Ga2BaH2 (space group P-3m1, No. 164); r²SCAN; volume 17.5 Å³ per atom [measured: volume 17.40 Å³/atom (diffraction)]
Ga4AsP3 (space group P-43m, No. 215); r²SCAN; mean phonon frequency (Ga) 180 cm-1; mean phonon frequency (As) 197 cm-1; mean phonon frequency (P) 316 cm-1